Computed values

At the LDA level, Ba2TiMnSe6 (P-3m1) (biaxially strained by +2.25% in the (0001) plane, cell otherwise fixed) (remark: not the ground state) shows a magnetic moment of 0.28 μB/atom.

According to MS-PBEl, CoIrGe2 (Pmn2_1) has a computed band gap of 0.00 eV.

At the HSE06 level, ThCr2Si2-type SrCo2Si2 (remark: doubtful: it includes the strain energy of another functional's geometry) shows a formation energy of -0.32 eV/atom.

At the PBEsol level, RbCuCl2 (C2/m) shows a computed band gap of 3.12 eV.

According to HSE06, BaSrScNbO6 (Cm) (biaxially strained by +1% in the (001) plane, cell otherwise fixed) has a computed smallest direct gap of 4.312 eV.

According to Stillinger-Weber (force field), Cd5HgS5Se (P3m1) has a shear modulus (Hill average) of 36.49 GPa, a Young's modulus (Hill average) of 90.99 GPa, an elastic constant C11 of 110.7 GPa, an elastic constant C12 of 35.66 GPa, an elastic constant C13 of 32.46 GPa and an elastic constant C33 of 116.2 GPa.

At the r²SCAN level, Ga2AlN3 (P3m1) (+3% strain applied along the [0001] axis) shows a volume of 11.3 Å³/atom.

According to LDA, HfTa2W3C6 (P4/mmm) has a computed band gap of 0.00 eV.

According to PBEsol, zincblende GeC (F-43m) has a highest zone-centre vibration of the computed cell of 746.8 cm⁻¹.

At the PET-MAD-S 1.6 (machine-learned potential) level, Mg2Pb2SnS5 (R3m) (at p = 4 GPa) shows a volume of 21.3 Å³/atom.

According to r2SCAN+D4, Li2TlI3 (P-4m2) (at 4 GPa) has a lowest optical phonon at the zone centre (negative if imaginary) of 23.46 cm⁻¹, a mean electronic relative permittivity of 4.487, a long-wavelength refractive index (mean over directions) of 2.118 and a birefringence (extraordinary less ordinary index) of -0.084.

According to WC, Y4Co4InGa (C2/m) has a computed band gap of 0.00 eV.

At the HSE06 level, ZnSnO3 (Amm2) (remark: without LO-TO splitting) shows a highest zone-center phonon of 765 cm-1.

At the AM05 level, CsAu2Cl2I (P2_1/m) (remark: doubtful) shows a hole mass (harmonic mean over directions) of 1.649 m_e.

At the HISS level, Zr2Sn (I4/mmm) (remark: without LO-TO splitting) shows a highest zone-center phonon of 225 cm-1.

At the PBEsol level, YCuSe2 (R-3m) shows a static dielectric constant of 11.0.

At the PBEsol level, VFeF6 (R-3) (-2% biaxial strain in the (0001) plane) shows a strain normal to the (0001) plane of 0.604 %.

According to TASK, Li6YLuAs4 (C2/m) has a computed band gap of 1.06 eV.

According to HSE06, Pt2Cu5Ni (I4/mmm) (-2% biaxial strain in the (100) plane) (remark: doubtful: the average over energy may be far from the value at the Fermi level itself, and can even change the other way) has a density of states within about 0.2 eV of the Fermi level of 0.352 states/eV per atom.

According to HSE06, Ag4Zn2InGa (Cmmm) (+1.5% uniaxial strain along [001], other dimensions held) (remark: without LO-TO splitting) has a highest zone-center phonon of 158 cm-1.

According to HSE06, SnGe2Si5 (P3m1) has a volume of 22.3 Å³/atom.

At the RS-DDH level, chalcopyrite MgSiAs2 (I-42d) shows a computed band gap of 1.82 eV. Measurements on it find a band gap of 1.83 eV.

According to HSE06, Cu2In (Cmcm) (at p = 4 GPa) has a density of states within about 0.2 eV of the Fermi level of 0.232 states/eV per atom.

According to SCAN+rVV10, Pb3Bi2Te6 (R-3m) has a computed smallest direct gap of 0.607 eV.

At the SevenNet-0 (machine-learned potential) level, Zr3VN4 (Pmm2) shows a bulk modulus of 278 GPa.

According to B1WC, CdIn2GeO6 (R-3) (with the lattice vectors of CdIn2SiO6) has a computed smallest direct gap of 2.655 eV.

At the MS-B86bl level, Ni5Al (Cmmm) (-1.5% strain applied along the [001] axis) shows a density of states within about 0.2 eV of the Fermi level of 0.721 states/eV per atom, a spin polarisation near the Fermi level of -44.97 % and a largest spin moment on one atom of 0.481 μB.

According to r2SCAN+D3(BJ), SbSCl (C2/m) has a mean distance from the S site to its 3 nearest neighbours of 2.589 Å.

At the r²SCAN level, Sc3GaN4 (I4/mmm) (at p = 10 GPa) shows a volume of 10.6 Å³/atom.

According to PBEsol, Mg4SeTe3 (I-42m) has a lowest optical phonon at the zone centre (negative if imaginary) of 54.43 cm⁻¹, a mean electronic relative permittivity of 5.437, a long-wavelength refractive index (mean over directions) of 2.332 and a birefringence (extraordinary less ordinary index) of 0.004.

At the r²SCAN level, CuGaC4P2N2 (Cmm2) shows a mean electronic relative permittivity of 3.063 and a long-wavelength refractive index (mean over directions) of 1.750.

According to HSE06, Zr2Co2NiIr (C2/m) has a formation energy of -0.21 eV/atom.